Sc3Zr3FeBi2 (P-62m), neutral Sc-on-Zr antisite, 27-atom cell; DFT (PBEsol); average DOS within approximately ±0.4 eV of the Fermi level: 1.128 states/eV per atom
CuInNi4 (F-43m, no. 216), neutral Ni-site vacancy, 24-atom cell; hybrid DFT (HSE06); average DOS within approximately ±0.4 eV of the Fermi level: 0.347 states/eV per atom; spin polarisation in the vicinity of the Fermi level: -16.73 %; net spin magnetization integrated over the cell: 8.902 μB; maximum local spin moment: 0.706 μB
AsCdCs2MgSb (I212121, no. 24); PET-OMat-S (machine-learned potential); G_VRH: 11.13 GPa; aggregate Young's modulus Y (VRH): 26.94 GPa; frequency of the highest optical mode at Γ in the computed cell: 227.6 1/cm; formation energy referenced to the P-4m2 phases of Cs2MgCdAs2 and Cs2MgCdSb2: 8.518 meV atom⁻¹; VRH Poisson's ratio: 0.211; aggregate compressional wave velocity VP: 2.547 km s⁻¹
wolframite-type MgMoO4, P replacing O (next to 1 Mg and 2 Mo), 12.5% P; WC; calculated largest eigenvalue gap in the neighborhood of the Fermi level: 0.959 eV; calculated energy gap between occupied and unoccupied states: 0.000 eV; vs observed: undoped MgMoO4 (C2/m): band gap 4.97 eV (single crystal, optical absorption edge)
beta1-AlCu3 (Fm-3m, no. 225), Mo replacing Al, 1 in 8; DFT (PBEsol); average DOS within approximately ±0.4 eV of the Fermi level: 0.410 states/eV per atom; spin polarisation in the vicinity of the Fermi level: -2.59 %; net spin magnetization integrated over the cell: 1.647 μB; maximum local spin moment: 0.798 μB
chalcopyrite CdP2Si, Fe replacing Cd, 1 in 10; optB88-vdW; net spin magnetization integrated over the cell: 4 μB; maximum local spin moment: 3.072 μB
Sr2MnO3F (P4/nmm), (100) surface, 5.7 Å film; optB88-vdW (remark: not the ground state); calculated band gap Eg: 0.00 eV
C6Ca (R-3m, no. 166), (10-10) facet, 6.2 Å film; PBEsol+D3(BJ) (remark: doubtful); average DOS within approximately ±0.2 eV of the Fermi level: 0.264 states/eV per atom
AgDyTe2 (P-421m, no. 113); PBEsol+SOC; average DOS within approximately ±0.2 eV of the Fermi level: 2.055 states/eV per atom; maximum local spin moment: 4.555 μB; largest absolute orbital contribution to an atom's magnetic moment: 3.206 μB
CaS2Sc (R-3m, no. 166), Mg replacing Ca, 1 in 7; SevenNet-0 (machine-learned potential); ΔE_sub: 1.69 eV
L12 Pd3Ti (Pm-3m, no. 221); PBEsol+DMFT; largest long-lived d-shell local moment in the paramagnetic state: 0.192 μB; largest instantaneous d-shell magnetic moment: 1.602 μB
CoIrZr2 (R-3m, no. 166), neutral Zr-site vacancy, 32-atom cell; DFT (PBEsol); average DOS within approximately ±0.4 eV of the Fermi level: 0.770 states/eV per atom; spin polarisation in the vicinity of the Fermi level: -0.17 %; net spin magnetization integrated over the cell: 0.317 μB; maximum local spin moment: 1.034 μB
YSn3, (111) film, about 11 Å thick; DFT (r2SCAN); vacuum work function: 3.89 eV
SrCaRh2Ge2 (P4mm), Pb substituting for Ge (site 2 of 2), 12.5% Pb; vdW-DF3-opt1; average DOS within approximately ±0.4 eV of the Fermi level: 0.599 states/eV per atom
Hg2MgS4Zn (P3m1, no. 156), Cu replacing Hg (site 2 of 2), 1 in 8; TM (remark: doubtful: the moment doesn't fit the electron count, so bands are partly filled on this k-mesh); net spin magnetization integrated over the cell: 0.559 μB; maximum local spin moment: 0.186 μB
Y3PdNiCuAl3 (P3), neutral Ni interstitial, 27-atom cell, from the pure elements; hybrid DFT (HSE06) (remark: doubtful: it includes the strain energy of another functional's geometry); defect formation enthalpy ΔHf: 0.94 eV
Al6As5Sb (Pmm2), neutral Al-on-Sb antisite, 72-atom cell, from the pure elements; DFT-LDA (remark: doubtful: it includes the strain energy of another functional's geometry); defect formation enthalpy ΔHf: 2.42 eV
Sb8Te3 (C2/m, no. 12), S replacing Te (6-fold site), 1 in 9; DFT (r2SCAN) (remark: doubtful: it includes the strain energy of another functional's geometry); ΔE_sub: 0.00 eV
C6CoCs2LiN6 (Fm-3m, no. 225); hybrid DFT (HSE06); calculated largest eigenvalue gap in the neighborhood of the Fermi level: 6.752 eV; calculated energy gap between occupied and unoccupied states: 6.752 eV
Pb6S2SeTe3 (C2, no. 5), neutral Te self-interstitial, 36-atom cell, from the pure elements; PET-OMat-S (machine-learned potential); defect formation enthalpy ΔHf: 1.74 eV
BiCsF6Hg (P312, no. 149), neutral F-site vacancy, 27-atom cell; DFT-LDA; net spin magnetization integrated over the cell: 1 μB
Nb3Ta2Zr (P4/mmm, no. 123); hybrid DFT (HSE06) (remark: doubtful: it includes the strain energy of another functional's geometry); formation energy: 0.07 eV/atom
Cu3Ir (P4/nmm, no. 129), (100) facet, 8.0 Å film; DFT (PBEsol); surface energy σ: 2.23 J m-2
CdRaSb2Sr (Cmc21, no. 36), (110) facet, 9.4 Å film; SCAN+rVV10; conduction band minimum below the vacuum level: 2.12 eV
Ag4Mg5Pd (P4/mmm, no. 123), (110) facet, 9.2 Å film; hybrid DFT (HSE06); calculated band gap Eg: 0.00 eV
TaNiB (Cmcm), (001) surface, 6.1 Å film; DFT (r2SCAN); vacuum work function: 4.39 eV
CdGa2O6Si (P-3m1, no. 164), neutral Cd-site vacancy, 40-atom cell, from the pure elements; DFT (r2SCAN); defect formation enthalpy ΔHf: 4.58 eV
La3YSb4 (Cmmm), neutral He interstitial, 32-atom cell; DFT (PBEsol); average DOS within approximately ±0.4 eV of the Fermi level: 0.188 states/eV per atom
Cd2HgSSe2 (Cmc21), (010) surface, 7.4 Å film; TASK; conduction band minimum below the vacuum level: 3.77 eV
MgRhZnZr (F-43m, no. 216), Sn replacing Mg, 1 in 8; DFT (r2SCAN); ΔE_sub: -0.33 eV
AlF6Ir (R-3, no. 148), (10-10) facet, 4.3 Å film; hybrid DFT (HSE06); conduction band minimum below the vacuum level: 5.57 eV
Pt4RhV5 (P4/mmm, no. 123); hybrid DFT (HSE06); calculated band gap Eg: 0.00 eV